Calculations on cubic BaTiO₃ (space group Pm3̄m, cubic) with DFT-PBEsol yield a volume per atom of 12.7 A^3/atom. In experiments on it, the volume is 13.14 Å³/atom (298 K, diffraction).

Calculations on TaMoCo₃Ni₃ intermetallic (space group Pm, monoclinic) ((001) in-plane biaxial strain of -0.75%) with EAM (force field) yield a volume per atom of 12.1 A^3/atom.

Calculations on Fe2P-type Ni₂P with DFT-PBEsol yield a formation energy of -0.57 eV atom⁻¹. In the lab, it shows a formation enthalpy of -44 kcal/mol (298 K).

Calculations on TiN (titanium nitride) with DFT-PBEsol yield an average DOS within approximately ±0.2 eV of the Fermi level of 0.403 states/eV per atom.

Calculations on BAl₂N₃ (space group P6₃mc, hexagonal) with DFT-PBEsol (remark: without LO-TO splitting) yield a highest phonon wavenumber at q = 0 (without LO–TO splitting) of 1164 cm^-1.

Calculations on ZrSi₂O₆ (space group C2, monoclinic) with HSE03 yield a calculated energy gap of 6.52 eV.

Calculations on MgCdW₂O₈ (magnesium cadmium tungsten oxide) (space group P2, monoclinic) (+3.6% [001] uniaxial strain) with DFT-PBEsol (remark: doubtful) yield a harmonic average of the effective mass of holes over crystal directions of 1.812 m_e.

With DFT-PBEsol, we obtain for A-type Y₂O₃ (space group P3̄m1, trigonal) a harmonic average of the effective mass of holes over crystal directions of 0.870 m_e.

With SevenNet-0 (machine-learned potential), we obtain for Ruddlesden-Popper Sr₂SnO₄ (space group I4/mmm, tetragonal) a lowest Γ-point phonon frequency excluding acoustic modes (imaginary reported as negative) of 75.20 cm^-1.

With rSCAN, we obtain for Sr2GaNbO6 (space group Fm-3m) (remark: doubtful) a CBM effective mass of 1.27 m_e.

Calculations on zinc-blende AlAs (space group F-43m) (+1.2% uniaxial strain along [001]) with DFT-PBE (remark: without LO-TO splitting) yield a highest phonon wavenumber at q = 0 (without LO–TO splitting) of 345 cm^-1. Experiment gives unstrained AlAs (zinc blende, F-43m) a highest zone-centre phonon of 363 cm⁻¹ (Raman).

Calculations on alpha-LiAlO₂ ((0001) in-plane biaxial strain of +2.4%) with DFT-PBEsol (remark: without LO-TO splitting) yield a highest phonon wavenumber at q = 0 (without LO–TO splitting) of 685 cm^-1.

Calculations on BiSbO₄ (space group P2₁/c, monoclinic) with B3LYP yield a calculated energy gap of 3.15 eV.

With GW (G0W0 from PBE), we obtain for GaP (gallium phosphide) a calculated lowest direct band-gap energy E_dir of 2.436 eV. Experiment gives it a smallest direct gap of 2.78 eV (zincblende, 300 K).

Calculations on BiScO₃ (bismuth scandium oxide) (space group R3c, rhombohedral) with DFT-PBEsol yield a crystal density of 7.463 g/cm3, an average nearest-neighbor distance ⟨dNN⟩ of 2.104 angstrom, a unit-cell edge length a of 5.707 angstrom, a c-axis lattice parameter of 14.29 angstrom and a smallest separation between any bismuth atom and another atom of 2.321 angstrom.

With PBE0@PBE, we obtain for Cd₈S₃Te₅ (space group P3m1, trigonal) (-1% [0001] uniaxial strain) a calculated energy gap of 1.51 eV.

With DFT-PBEsol, we obtain for B1 TaC a crystal density of 14.63 g/cm3, an average nearest-neighbor distance ⟨dNN⟩ of 2.221 angstrom, a unit-cell edge length a of 4.442 angstrom and a ⟨dNN⟩ (Ta site, 6-fold coordination) of 2.221 angstrom. When it is measured, the density is 14.7 g/cm³ and a = 4.456 Å.

With DFT-PBEsol, we obtain for LiSb₂ (lithium antimonide) (space group Cmcm, orthorhombic) ((100) in-plane biaxial strain of +0.75%) a volume per atom of 23.7 A^3/atom.

Calculations on thortveitite (Sc2Si2O7) (space group C2/m) (+2% biaxial strain in the (001) plane, other dimensions held) with DFT-PBEsol (remark: doubtful) yield a harmonic average of the effective mass of holes over crystal directions of 2.977 m_e.

Calculations on C15 HfZn2 (space group Fd-3m) with vdW-DF-C09 yield a bulk modulus B0 of 131 GPa.

Calculations on NbMoRu₂ intermetallic (space group P4/mmm, tetragonal) ((100) in-plane biaxial strain of +1.5%) with DFT-PBEsol yield a lowest Γ-point phonon frequency excluding acoustic modes (imaginary reported as negative) of 109.2 cm^-1.

Calculations on Mn2FeNi (space group P2/m) (+0.8% biaxial strain in the (001) plane) with CHGNet 0.3.0 (machine-learned potential) yield an E_strained − E_unstrained of 1.341 meV/atom and a direction-averaged in-plane stress σip (positive for tension) of 2.528 GPa.

With DFT-r2SCAN, we obtain for In₃P₂As (space group P3m1, trigonal) ((0001) in-plane biaxial strain of -1.5%) a unit-cell edge length a of 4.159 angstrom, a c-axis lattice parameter of 10.44 angstrom, a crystal density of 5.111 g/cm3, an average nearest-neighbor distance ⟨dNN⟩ of 2.558 angstrom, a shortest In–X distance (X in the first shell) of 2.551 angstrom and a longest In–neighbour distance in the first coordination sphere of 2.634 angstrom.

Calculations on MnP-type NiSi (at 8 GPa) with PET-OMat-S (machine-learned potential) (remark: doubtful: it relaxed to a cell whose proportions differ from the given one's by over 8%) yield a volume per atom of 11.6 A^3/atom. As measured, NiSi (Pnma) at ambient pressure has a volume of 12.10 Å³/atom (diffraction).

With AM05, we obtain for Pb₂SnNbO₆ (lead tin niobium oxide) (space group P4/mmm, tetragonal) an average DOS within approximately ±0.2 eV of the Fermi level of 0.337 states/eV per atom.

With DFT (LDA), we obtain for beta-HCrO₂ (space group Pmn2₁, orthorhombic) (remark: not the ground state) a volume per atom of 7.4 A^3/atom. Experiment gives it a volume of 7.82 Å³/atom (diffraction).

Calculations on a sheet of InSe (+2.4% uniaxial strain in its plane, at right angles to a shortest lattice vector, other dimensions held) with PBE0@PBE yield an electron affinity (EA) of 4.16 eV.

With HSE06@PBE, we obtain for Al₄Te₂SeS (space group Pm, monoclinic) a calculated energy gap of 2.13 eV.

Calculations on hexagonal-diamond Ge ((0001) in-plane biaxial strain of +1.2%) with DFT-PBEsol (remark: without LO-TO splitting) yield a highest phonon wavenumber at q = 0 (without LO–TO splitting) of 286 cm^-1. Experimentally, unstrained Ge (4-layer polytype, P63/mmc) has a highest zone-centre phonon of 299 cm⁻¹ (powder, Raman).

With PBE+D3(BJ), we obtain for Cr₂WMoS₈ (chromium tungsten molybdenum sulfide) (space group P3m1, trigonal) (at the lattice parameters of V₂WMoS₈) (remark: doubtful) an average nearest-neighbor distance ⟨dNN⟩ of 2.359 angstrom and a ⟨dNN⟩ (Cr site, 6-fold coordination) of 2.315 angstrom.

With DFT-PBE, we obtain for GeSiO₄ (space group Cmmm, orthorhombic) (shear strain of +4.5% between the [010] and [100] directions) a lowest Γ-point phonon frequency excluding acoustic modes (imaginary reported as negative) of 195.6 cm^-1 and a mean high-frequency relative permittivity of 3.954.

Calculations on perovskite-type LaRh₃B (+2.25% [001] uniaxial strain) with DFT-PBEsol yield an average DOS within approximately ±0.2 eV of the Fermi level of 0.726 states/eV per atom, an E_strained − E_unstrained of 5.929 meV/atom and a σ (uniaxial, tension positive) of 5.512 GPa.